{"formula": "MnFeCo2Pt2Ni2", "sg": "P4/mmm, No. 123", "xc": "DFT (PBE)", "formation enthalpy [eV per atom]": -0.11}
{"formula": "thortveitite-type In2Ge2O7", "sg": "C2/m, No. 12", "case": "+5.4% shear strain between [100] and [010]", "xc": "DFT (PBE)", "effective mass of electrons [m0]": 0.24}
{"formula": "Si", "sg": "Pm-3m, No. 221", "case": "at 10 GPa", "xc": "GFN1-xTB (tight binding)", "atomic volume [Å³/atom]": 16.2, "experiment": "Si (Fd-3m) at ambient pressure: volume = 20.02 Å³/atom (diffraction)"}
{"formula": "InGaAlAs3", "sg": "P63mc", "xc": "DFT-LDA", "remark": "doubtful: it includes the strain energy of another functional's geometry", "formation enthalpy [eV per atom]": -0.29}
{"formula": "rock salt TiN", "case": "+1% biaxial strain in the (110) plane", "xc": "PET-MAD-S 1.6 (machine-learned potential)", "atomic volume [Å³/atom]": 9.7, "experiment": "unstrained TiN (Fm-3m): volume = 9.51 Å³/atom (diffraction)"}
{"formula": "ordered Cs0.5K0.5F", "sg": "R-3m, No. 166", "case": "on the lattice of CsAgF2", "xc": "PW91", "effective mass of electrons [m0]": 0.44}
{"formula": "Ga8As7P", "sg": "P3m1", "case": "-2.4% biaxial strain in the (0001) plane", "xc": "r2SCAN meta-GGA", "lowest q = 0 optical phonon frequency ν_opt (minus sign if imaginary) [cm⁻¹]": 32.09}
{"formula": "Cs2AgInCl6 double perovskite", "sg": "Fm-3m, No. 225", "case": "-2% uniaxial strain along [111]", "xc": "mBJ", "effective mass of electrons [m0]": 0.39}
{"formula": "ordered VSi0.5Ge0.5", "sg": "Pmmm, No. 47", "xc": "DFT (PBE)", "ρ [g cm⁻³]": 6.080, "mean distance to the closest neighbouring atom [Å]": 2.515, "length of lattice vector a [Å]": 3.322, "length of lattice vector b [Å]": 3.777, "c [Å]": 4.410, "mean V-site bond distance (CN = 4) [Å]": 2.515}
{"formula": "Tl2SnPbI6", "sg": "P4/m, No. 83", "xc": "PET-OMAD-S (machine-learned potential)", "formation enthalpy [eV per atom]": -0.65}
{"formula": "LaMnSi", "sg": "P4/nmm, No. 129", "case": "no spin", "xc": "DFT (PBE)", "N(E) within ~0.4 eV of E_F [states/eV per atom]": 1.299}
{"formula": "LiNb2O5", "sg": "Cmmm, No. 65", "case": "+2.25% uniaxial strain along [010]", "xc": "DFT (PBEsol)", "atomic volume [Å³/atom]": 12.2}
{"formula": "InAuSb2", "sg": "P3m1", "xc": "PET-OMat-S (machine-learned potential)", "G_VRH [GPa]": 6.70, "isotropic Young's modulus in the Voigt–Reuss–Hill (VRH) scheme [GPa]": 19.10, "elastic stiffness coefficient c11 [GPa]": 49.94, "elastic stiffness coefficient c12 [GPa]": 38.37, "elastic stiffness coefficient c13 [GPa]": 36.08, "elastic stiffness coefficient c33 [GPa]": 69.59}
{"formula": "MgGa5", "sg": "P-6m2, No. 187", "xc": "PET-MAD-S 1.6 (machine-learned potential)", "remark": "doubtful: it relaxed to a cell whose proportions differ from the given one's by over 8%", "atomic volume [Å³/atom]": 18.7}
{"formula": "Sr2NbTiO6", "sg": "P4/mmm, No. 123", "case": "-1.5% biaxial strain in the (001) plane", "xc": "AM05+U", "N(E) within ~0.2 eV of E_F [states/eV per atom]": 0.186}
{"formula": "Lu2PN", "sg": "P4/mmm", "xc": "MACE-MPA-0 (machine-learned potential)", "atomic volume [Å³/atom]": 17.6}
{"formula": "NaLuO2", "sg": "I41/amd, No. 141", "xc": "DFT (PBE)", "remark": "without LO-TO splitting", "maximum zone-center phonon frequency (no LO-TO splitting) [cm⁻¹]": 432}
{"formula": "CdCu2O3", "sg": "I-4m2, No. 119", "xc": "DFT (PBE)", "N(E) within ~0.2 eV of E_F [states/eV per atom]": 0.424, "degree of spin polarisation around E_F [%]": -41.15, "highest spin magnetic moment among all atomic sites [μ_B]": 0.574}
{"formula": "As3SbSeTe5", "sg": "Cm, No. 8", "xc": "DFT (PBE)", "formation enthalpy [eV per atom]": -0.04}
{"formula": "beta-GaSe", "case": "+1% biaxial strain in the (0001) plane", "xc": "PBE+D3(BJ)", "remark": "without LO-TO splitting", "maximum zone-center phonon frequency (no LO-TO splitting) [cm⁻¹]": 299, "experiment": "unstrained GaSe (hexagonal layered (beta), P63/mmc): highest zone-centre phonon = 306.4 cm⁻¹ (single crystal, Raman scattering)"}
{"formula": "GeSi4C", "sg": "P3m1, No. 156", "xc": "PET-OMAD-S (machine-learned potential)", "atomic volume [Å³/atom]": 17.0}
{"formula": "ordered Ba0.5Ca0.5Pd2As2", "sg": "I4/mmm, No. 139", "xc": "DFT (PBEsol)", "N(E) within ~0.2 eV of E_F [states/eV per atom]": 0.378}
{"formula": "ordered Cd0.25Zn0.75O", "sg": "Cm, No. 8", "xc": "DFT (PBEsol)", "length of lattice vector a [Å]": 12.17, "length of lattice vector b [Å]": 3.302, "c [Å]": 5.754, "ρ [g cm⁻³]": 6.048, "mean distance to the closest neighbouring atom [Å]": 1.992, "conventional-cell β [deg]": 117.7}
{"formula": "NbS2", "sg": "P-3m1, No. 164", "case": "+2% biaxial strain in the (0001) plane", "xc": "PBE+D3(BJ)", "lowest q = 0 optical phonon frequency ν_opt (minus sign if imaginary) [cm⁻¹]": 218.6}
{"formula": "Ta3GeS4O", "sg": "P-6m2, No. 187", "xc": "PET-OMat-S (machine-learned potential)", "lowest q = 0 optical phonon frequency ν_opt (minus sign if imaginary) [cm⁻¹]": 37.62}
{"formula": "Hg2O", "sg": "Pn-3m", "xc": "r2SCAN meta-GGA", "atomic volume [Å³/atom]": 23.1}
{"formula": "Lu2ScAlO6", "sg": "P-6m2, No. 187", "xc": "DFT (PBEsol)", "atomic volume [Å³/atom]": 12.1}
{"formula": "1T-NbSe2", "sg": "P-3m1", "xc": "DFT-LDA", "atomic volume [Å³/atom]": 20.1, "experiment": "NbSe2 (P-6m2): volume = 21.56 Å³/atom (diffraction)"}
{"formula": "Co5Pd3", "sg": "C2/m, No. 12", "xc": "PET-OMat-S (machine-learned potential)", "remark": "without LO-TO splitting", "maximum zone-center phonon frequency (no LO-TO splitting) [cm⁻¹]": 264}
{"formula": "ScInO3", "sg": "R3c", "case": "-4.5% biaxial strain in the (0001) plane", "xc": "DFT-LDA", "E(ε) − E(0) [meV atom⁻¹]": 53.79, "mean in-plane normal stress in the tension-positive convention [GPa]": -16.40}
{"formula": "AgAu2N", "sg": "P4/mmm, No. 123", "case": "+1% biaxial strain in the (001) plane", "xc": "PW91", "atomic volume [Å³/atom]": 20.4}
{"formula": "CoPb", "sg": "Pm-3m, No. 221", "case": "on the lattice of CoSn", "xc": "DFT (PBEsol)", "bulk modulus B_0 [GPa]": 189}